Computed values

According to DD-r2SCANH, trigonal Ca2ZnTe3 in P-3m1 has a calculated bandgap of 1.78 eV.
According to DFT (r2SCAN), KNa2SbSeS3 in Cm has an average volume per atom of 26.9 Å³ per atom.
According to PET-OMAD-S (machine-learned potential), RbLi2YCl6 in R-3 (+1.8% shear strain between [0001] and [1-100]) has a strain energy E_s of 0.153 meV per atom and a shear stress of 0.097 GPa.
According to DFT (PBEsol), AlGa3N3Sb in Cm has a minimum optical phonon frequency ω_min at the Γ point (imaginary modes negative) of 63.38 1/cm.
According to RPA@r2SCAN, orthorhombic Ti5Ir in Cmmm has a heat of formation of -0.34 eV/atom.
At the HLE16 level, trigonal Zr2SnS5Se in P3m1 shows a hole effective mass (harmonic mean over directions) of 0.425 m_e.
At the PET-OMat-S (machine-learned potential) level, zinc-blende mercury(II) selenide in F-43m (-2% biaxial strain parallel to (110)) shows a strain energy E_s of 5.359 meV per atom and an average of the two in-plane principal stresses (tension taken as positive) of -1.441 GPa.
At the DFT (r2SCAN) level, InGaTe in P3m1 (-2% uniaxial strain along [0001]) shows a minimum optical phonon frequency ω_min at the Γ point (imaginary modes negative) of 64.74 1/cm.
According to DFT (PBEsol), trigonal MgPb2Se3 in P-3m1 has a minimum optical phonon frequency ω_min at the Γ point (imaginary modes negative) of 50.16 1/cm.
According to DFT (PBEsol), tetragonal AgGa2AsSe2 in I-4m2 has a modulus of rigidity (Hill average) of 24.43 GPa, a VRH-averaged elastic modulus E of 64.84 GPa, an elastic tensor component C11 of 101.5 GPa, an elastic tensor component C12 of 30.73 GPa, an elastic tensor component C13 of 51.84 GPa and an elastic tensor component C33 of 91.82 GPa.
According to PET-OMat-S (machine-learned potential), monoclinic ZrFePt2 in C2/m has an average volume per atom of 15.6 Å³ per atom.
According to DFT (PBEsol), monoclinic CaN6 in P2_1/m has a ⟨ε_∞⟩ of 3.177 and an isotropically averaged refractive index n(λ → ∞) of 1.782.
According to PET-OMat-S (machine-learned potential), CsCl-type RhIn (+0.8% biaxial strain parallel to (110)) (remark: without LO-TO splitting) has a top zone-centre optical mode of 167 1/cm.
At the DFT (PBEsol) level, tetragonal ordered Hg0.5Cd0.5C2N2S2 in I-4 (uniaxial [100] strain of -1.5%) (remark: doubtful: the cell isn't fully relaxed) shows a calculated minimum direct energy gap of 2.828 eV. In experiments on unstrained Hg0.5Cd0.5C2N2S2 (I-4), the band gap is 3.27 eV.
According to DFT (r2SCAN), tetragonal MgY2Cu in P4mm (using the MgY2Ag cell parameters) has a nearest-neighbor distance averaged over all atoms of 3.078 Å and a mean Cu-site bond distance (CN = 13) of 3.269 Å.
According to LAK, rhombohedral Hf2NiAl3 in R-3m has a heat of formation of -0.57 eV/atom.